{"compound": "gallium nitride", "system": "+3% biaxial strain in the (10-10) plane", "method": "DFT-PBEsol", "average volume per atom [Å3/atom]": 11.8, "observed": "unstrained GaN (P63mc): volume 11.52 Å³/atom (diffraction)"}
{"compound": "FeCd₂Ag", "space_group": "P4/mmm", "method": "DFT-r2SCAN", "average volume per atom [Å3/atom]": 17.5}
{"compound": "Na₂GeN₂", "space_group": "I4/mmm", "method": "DFT-r2SCAN", "average volume per atom [Å3/atom]": 16.3}
{"compound": "SnGe2", "space_group": "C2/m", "method": "DFT-PBEsol", "average volume per atom [Å3/atom]": 26.6}
{"compound": "Hf₃NbGa₂N₂", "space_group": "P3m1", "method": "r²SCAN+SOC", "average volume per atom [Å3/atom]": 15.0}
{"compound": "Al5P2AsSb2", "space_group": "I-4m2", "method": "PET-MAD-S 1.6 (machine-learned potential)", "average volume per atom [Å3/atom]": 24.4}
{"compound": "HfSi₂GeO₈", "space_group": "Cmmm", "method": "DFT-r2SCAN", "average volume per atom [Å3/atom]": 9.3}
{"compound": "SrZnO2", "space_group": "R-3m", "system": "-1% biaxial strain in the (10-10) plane", "method": "SevenNet-0 (machine-learned potential)", "average volume per atom [Å3/atom]": 19.5, "observed": "unstrained SrZnO2 (Pnma): volume 13.90 Å³/atom (diffraction)"}
{"compound": "BaZr2As2", "space_group": "I4/mmm", "method": "OFR2", "average volume per atom [Å3/atom]": 25.8}
{"compound": "Y₂Si₃N₆", "space_group": "C2/m", "method": "PET-OMat-S (machine-learned potential)", "average volume per atom [Å3/atom]": 12.7}
{"compound": "Al7As5Sb2", "space_group": "R3m", "system": "at 1.5 GPa", "method": "HISS", "average volume per atom [Å3/atom]": 23.9}
{"compound": "L12 TiIr3", "space_group": "Pm-3m", "system": "at 20 GPa", "method": "DFT-PBEsol", "average volume per atom [Å3/atom]": 13.3, "observed": "TiIr3 (Pm-3m) at ambient pressure: volume 14.21 Å³/atom (diffraction)"}
{"compound": "Cr6Al2GaC3", "space_group": "C2/m", "method": "DFT-HSE06", "remark": "doubtful", "average volume per atom [Å3/atom]": 12.7}
{"compound": "Zr₂Sn₂PtS₁₀", "space_group": "P3̄m1", "system": "at 1.5 GPa", "method": "vdW-DF-cx", "average volume per atom [Å3/atom]": 20.7}
{"compound": "MgHfNiZn", "space_group": "F4̄3m", "method": "PET-OMat-S (machine-learned potential)", "average volume per atom [Å3/atom]": 16.0}
{"compound": "Ga₂Al₂N₃P", "space_group": "Cmm2", "system": "+1.5% biaxial strain in the (001) plane", "method": "MS0", "average volume per atom [Å3/atom]": 13.2}
{"compound": "RhCuTe₄", "space_group": "P2/m", "system": "+1.6% uniaxial strain along [100]", "method": "DFT-PBEsol", "average volume per atom [Å3/atom]": 23.9}
{"compound": "AuCu3In2", "space_group": "Amm2", "method": "DFT-r2SCAN", "average volume per atom [Å3/atom]": 15.9}
{"compound": "Hf₂NbCN₂", "space_group": "I4/mmm", "method": "PET-OMAD-S (machine-learned potential)", "average volume per atom [Å3/atom]": 11.3}
{"compound": "rhodium", "space_group": "P6₃/mmc", "method": "TM", "average volume per atom [Å3/atom]": 13.8, "observed": "Rh (Fm-3m): volume 13.75 Å³/atom (diffraction)"}
{"compound": "InGa₃AsSb₃", "space_group": "R3m", "system": "-4.5% biaxial strain in the (0001) plane", "method": "DFT-r2SCAN", "average volume per atom [Å3/atom]": 27.0}
{"compound": "palladium dioxide", "space_group": "R3̄m", "method": "rVV10", "average volume per atom [Å3/atom]": 12.0}
{"compound": "Na₇LiS₄", "space_group": "Pm", "method": "MACE-MPA-0+D3(BJ) (machine-learned potential)", "average volume per atom [Å3/atom]": 19.4}
{"compound": "orthorhombic silicon disulfide", "method": "r²SCAN+D4", "average volume per atom [Å3/atom]": 24.5, "observed": "volume 24.96 Å³/atom (diffraction)"}
{"compound": "2H-indium arsenide", "system": "+2% uniaxial strain along [11-20]", "method": "DFT-PBEsol", "average volume per atom [Å3/atom]": 28.3, "observed": "unstrained InAs (F-43m): volume 27.79 Å³/atom (diffraction)"}
{"compound": "CdHg3STe3", "space_group": "Amm2", "system": "+1.6% biaxial strain in the (001) plane", "method": "Stillinger-Weber (force field)", "average volume per atom [Å3/atom]": 31.8}
{"compound": "Ra₃SrTe₄", "space_group": "Cmmm", "method": "DFT (LDA)", "average volume per atom [Å3/atom]": 42.0}
{"compound": "InGa₃P₄", "space_group": "Pm", "system": "at 3 GPa", "method": "DFT-HSE06", "average volume per atom [Å3/atom]": 20.9}
{"compound": "TiMnCoGe", "space_group": "F-43m", "method": "r²SCAN+rVV10", "average volume per atom [Å3/atom]": 11.9}
{"compound": "CaMg2S3", "space_group": "P-3m1", "method": "PBEsol+D3", "average volume per atom [Å3/atom]": 18.9}
{"compound": "AlB4N5", "space_group": "I-4", "system": "at 2 GPa", "method": "PET-OMAD-S (machine-learned potential)", "average volume per atom [Å3/atom]": 6.6}
{"compound": "CaIn2Si2", "space_group": "C2/m", "method": "DFT-r2SCAN", "average volume per atom [Å3/atom]": 24.4}